Simulation summary

## rhombohedral CoNiGe4 (space group R-3m), under uniaxial strain of +1% in the [0001] direction
DFT (PBE) results
average DOS within approximately ±0.2 eV of the Fermi level: 0.325 states/eV per atom

## trigonal ordered AlTe0.25Se0.5S0.25 (space group P3m1), +2.25% shear, axes [1-100] and [11-20]
PET-MAD-S 1.6+D3(BJ) (machine-learned potential) results
energy difference ΔE with respect to the unstrained lattice: 1.217 meV atom⁻¹
tangential stress: 0.721 GPa

## zinc-blende AlSb
HSE06@PBE results
calculated minimum vertical band gap: 2.136 eV
measured: smallest direct gap 2.22 eV (zincblende, 298 K, electroreflectance)

## rhombohedral ordered Cd0.5Hg0.5Se (space group R3m), (0001) biaxial strain, ε = -3%
r2SCAN meta-GGA results
remark: doubtful: the gap is so narrow that the bands may be crossed or inverted
calculated bandgap energy: 0.02 eV

## hexagonal CdSe
DFT (PBEsol) results
volume per atom: 28.3 Å³ per atom
measured: volume 28.05 Å³/atom (diffraction)

## cubic IrO2 (space group Pa-3)
revPBE results
volume per atom: 10.0 Å³ per atom
measured: IrO2 (P42/mnm): volume 10.68 Å³/atom (diffraction)

## trigonal TiSiCSn (space group P3m1)
DFT (PBE) results
average DOS within approximately ±0.2 eV of the Fermi level: 0.780 states/eV per atom
average band velocity magnitude at EF: 1.878 10⁵ m/s
spin polarization around the Fermi energy: 9.72 %
highest spin magnetic moment among all atomic sites: 0.172 Bohr magnetons

## MgCdZn2O4 (space group Amm2), -0.75% uniaxial strain along [010]
DFT (PBE) results
volume per atom: 14.0 Å³ per atom

## rhombohedral CaZnO2 (space group R-3m)
rigid-ion Morse (force field) results
modulus of rigidity (Hill average): 63.29 GPa
modulus of elasticity (Hill average): 165.2 GPa
E − E(I41/amd): -13.64 meV atom⁻¹
Hill-averaged Poisson ratio: 0.305
isotropic aggregate VP: 6.671 km/s
S-wave velocity of the polycrystalline material: 3.534 km/s

## monoclinic ordered CuIn0.75Al0.25O2 (space group P2/m), pressurized to 6 GPa
WC results
effective mass of electrons: 0.48 m₀

## α-quartz SiO2 (space group P3221), -2.4% biaxial strain in the (0001) plane
DFT (PBE) results
remark: doubtful
hole effective mass (harmonic mean over directions): 3.480 m₀

## MnHg (space group Pm-3m)
r2SCAN meta-GGA results
average DOS within approximately ±0.4 eV of the Fermi level: 0.430 states/eV per atom
highest spin magnetic moment among all atomic sites: 3.965 Bohr magnetons
measured: ordered moment 3.7 μB (powder, for Mn, neutron diffraction)

## γ-Si3N4, (001) biaxial strain, ε = +0.75%
DFT (PBEsol) results
volume per atom: 8.4 Å³ per atom
measured: unstrained Si3N4 (P63/m): volume 10.39 Å³/atom (150 K, diffraction)

## tetragonal CoNi3Al4 (space group P4/mmm), (001) biaxial strain, ε = -1.5%
DFT (PBEsol) results
lattice parameter a: 3.978 angstrom
c lattice constant: 5.831 angstrom
mass per unit volume: 6.171 g/cm^3
mean nearest-neighbour distance: 2.463 angstrom
shortest bond length from Co to its first coordination sphere: 2.460 angstrom
maximum distance from Co to its first-shell neighbors: 2.460 angstrom

## hexagonal ordered WS1.5Se0.5 (space group P-6m2), P-6m2 ordering, 20% unlike pairs
rev-vdW-DF2 results
remark: doubtful: it includes the strain energy of another functional's geometry
E_f: -0.91 eV/atom

## Sc3AlO6 (space group R-3)
r2SCAN0 results
calculated bandgap energy: 7.09 eV

## tetragonal MnFe2Pd3 (space group P4/mmm)
WC results
magnetization M: 1.83 μ_B/atom

## rhombohedral YAl3O6 (space group R3)
SevenNet-l3i5+D3(BJ) (machine-learned potential) results
bulk elastic modulus: 189 GPa

## orthorhombic CrCTe (space group Pmn2_1), (010) biaxial strain, ε = -2%
DFT-LDA results
magnetization M: 0.74 μ_B/atom

## SnMoS4 (space group Imma)
DFT (PBEsol) results
average DOS within approximately ±0.4 eV of the Fermi level: 0.486 states/eV per atom

## tetragonal LuPrSn6 (space group P4/mmm)
SevenNet-0 (machine-learned potential) results
volume per atom: 26.7 Å³ per atom

## orthorhombic K2Sr8Si3S5 (space group Fmm2)
DFT (PBE) results
E_f: -1.00 eV/atom

## 4H-Ge (space group P63/mmc)
optB88-vdW results
elastic modulus C44: 34.19 GPa
Hill-averaged Poisson ratio: 0.223
hardness (Vickers, empirical estimate): 5.891 GPa
isotropic aggregate VP: 4.700 km/s
S-wave velocity of the polycrystalline material: 2.806 km/s
elastic-constant Debye temperature TD: 319.0 K
measured: Ge (Fd-3m): Poisson's ratio 0.278 (close to -s12/s11, cube-axis value), microindentation hardness 800 kgf/mm² (single crystal), longitudinal speed of sound 5.18 km/s (293 K), transverse speed of sound 3.26 km/s; Ge (diamond type, Fd-3m): Debye temperature 360 K

## hexagonal SiC (space group P6_3/mmc)
GFN1-xTB (tight binding) results
remark: without LO-TO splitting
highest phonon wavenumber at q = 0 (without LO–TO splitting): 889 cm^-1
measured: SiC (3-layer polytype, F-43m): highest zone-centre phonon 795 cm⁻¹ (Raman)